Computed values

Q: What does DFT (PBEsol) give for CaCu5-type LaCo$_5$ (space group P6/mmm) (-0.5% uniaxial strain along [1-100])?
A: The atomic volume is 13.7 Å³/atom.
Experiment gives unstrained LaCo5 (P6/mmm) a volume of 14.96 Å³/atom (diffraction).

Task: estimate the DFT (PBEsol) result for SiGe2C (space group P-4m2) (+0.5% uniaxial strain along [100]).
Answer: atomic volume 16.4 Å³/atom

Task: estimate the PW91 result for Si2GeSn (space group Pmm2) (+3% uniaxial strain along [001]).
Answer: atomic volume 25.0 Å³/atom

Q: What does PBE+D3(BJ)-ATM give for InGaAl2N4 (space group P-6m2) (at 2 GPa)?
A: The atomic volume is 11.5 Å³/atom.

Task: estimate the DFT (PBE) result for TiTa$_2$Nb$_2$Ru$_5$ (space group P4/mmm) (+1.5% biaxial strain in the (001) plane).
Answer: atomic volume 15.9 Å³/atom

Task: estimate the r2SCAN+D3(BJ) result for W₂SSeTe₂ (space group No. 156) ((0001) in-plane biaxial strain of -1.5%).
Answer: atomic volume 21.7 Å³/atom

Task: estimate the DFT (PBE) result for Te$_3$MoO$_{12}$ (space group R$\bar{3}$).
Answer: atomic volume 12.8 Å³/atom

Task: estimate the SevenNet-l3i5 (machine-learned potential) result for Y$_2$Sc$_3$AlN$_6$ (space group P3m1).
Answer: atomic volume 12.1 Å³/atom

Task: estimate the r2SCAN meta-GGA result for gallium arsenide (+1.5% biaxial strain in the (001) plane).
Answer: atomic volume 23.1 Å³/atom
Experimentally, unstrained GaAs (F-43m) has a volume of 22.59 Å³/atom (diffraction).

Task: estimate the DFT (PBEsol) result for CuHfTiBi$_3$ (space group Pmm2).
Answer: atomic volume 21.9 Å³/atom

Task: estimate the DFT (PBE) result for FeYAsS (space group P4/nmm) (no spin).
Answer: atomic volume 18.1 Å³/atom

Task: estimate the DFT (PBEsol) result for TlY$_2$CuS$_4$ (space group Cmcm).
Answer: atomic volume 22.0 Å³/atom

Q: What does r2SCAN meta-GGA give for NbAl5 (space group P6322)?
A: The atomic volume is 16.0 Å³/atom.

Q: What does DFT-LDA give for cobalt monoboride (space group Pnma) (+1.6% biaxial strain in the (001) plane)?
A: The atomic volume is 7.5 Å³/atom.
As measured, unstrained CoB (Pnma) has a volume of 7.86 Å³/atom (diffraction).

Task: estimate the DFT-LDA result for AuCu$_3$As$_2$ (space group P$\bar{4}$m2).
Answer: atomic volume 14.7 Å³/atom

Task: estimate the PET-OMat-S (machine-learned potential) result for PbCdSSe (space group R3m) (at 1 GPa).
Answer: atomic volume 24.8 Å³/atom

Q: What does r2SCAN meta-GGA give for WC-type molybdenum phosphide (-3% uniaxial strain along [11-20])?
A: The atomic volume is 14.2 Å³/atom.
Experiment gives unstrained MoP (P-6m2) a volume of 14.35 Å³/atom (diffraction).

Q: What does DFT (PBE) give for ordered Si$_{0.5}$Ge$_{0.5}$ (space group P$\bar{3}$m1) (+0.8% biaxial strain in the (11-20) plane)?
A: The atomic volume is 22.3 Å³/atom.

Q: What does DFT (PBEsol) give for Ba$_2$H$_3$NO$_6$ (space group P$\bar{6}$2m)?
A: The atomic volume is 12.9 Å³/atom.
In experiments on it, the volume is 13.09 Å³/atom (150 K, diffraction).

Q: What does DFT (PBEsol) give for rubidium fluorosulfite (space group P2$_1$/m) (+2% biaxial strain in the (001) plane)?
A: The atomic volume is 19.7 Å³/atom.
In the lab, unstrained RbSO2F (P21/m) shows a volume of 19.46 Å³/atom (diffraction).

Task: estimate the DFT (PBEsol) result for gray tin (tin).
Answer: atomic volume 34.9 Å³/atom
Measurements on Sn (Fd-3m) find a volume of 34.19 Å³/atom (diffraction).

Q: What does AM05 give for Hf$_2$TiSiO$_8$ (space group I$\bar{4}$m2) (-1.2% uniaxial strain along [110])?
A: The atomic volume is 11.3 Å³/atom.

Q: What does rev-vdW-DF2 give for Ag$_2$TaNbO$_6$ (space group R3) (-1% biaxial strain in the (0001) plane)?
A: The atomic volume is 12.1 Å³/atom.

Q: What does MEAM (force field) give for MnFe$_2$Co$_2$Ni$_7$ (space group P$\bar{4}$m2)?
A: The atomic volume is 11.3 Å³/atom.

Task: estimate the DFT (PBE) result for SnBi (space group Pm$\bar{3}$m).
Answer: atomic volume 29.8 Å³/atom

Task: estimate the r2SCAN meta-GGA result for AgCuPdSb (space group F$\bar{4}$3m).
Answer: atomic volume 16.8 Å³/atom

Q: What does PET-OMAD-S+D3(BJ) (machine-learned potential) give for Sc$_2$GaAl$_3$N$_6$ (space group Cm) (+1% biaxial strain in the (100) plane)?
A: The atomic volume is 9.5 Å³/atom.

Task: estimate the MACE-MPA-0 (machine-learned potential) result for In$_2$Ga$_2$AlP$_5$ (space group R3m) (at 0.5 GPa).
Answer: atomic volume 23.0 Å³/atom

Q: What does PET-OMAD-S+D3(BJ) (machine-learned potential) give for CuAu-I-type GaSb$_{0.5}$As$_{0.5}$ (+1.5% biaxial strain in the (100) plane)?
A: The atomic volume is 25.2 Å³/atom.

Task: estimate the PBE+D3 result for MgHgZn3S5 (space group R3m) (remark: doubtful: the cell isn't fully relaxed).
Answer: atomic volume 21.4 Å³/atom

Q: What does PET-OMat-S (machine-learned potential) give for CsCl-type MgAu (+1.5% biaxial strain in the (111) plane)?
A: The atomic volume is 18.4 Å³/atom.
When unstrained MgAu (Pm-3m) is measured, the volume is 17.31 Å³/atom (diffraction).

Q: What does SevenNet-l3i5 (machine-learned potential) give for Ag$_2$Mg$_2$CO (space group R3m) (+1.6% biaxial strain in the (0001) plane)?
A: The atomic volume is 16.4 Å³/atom.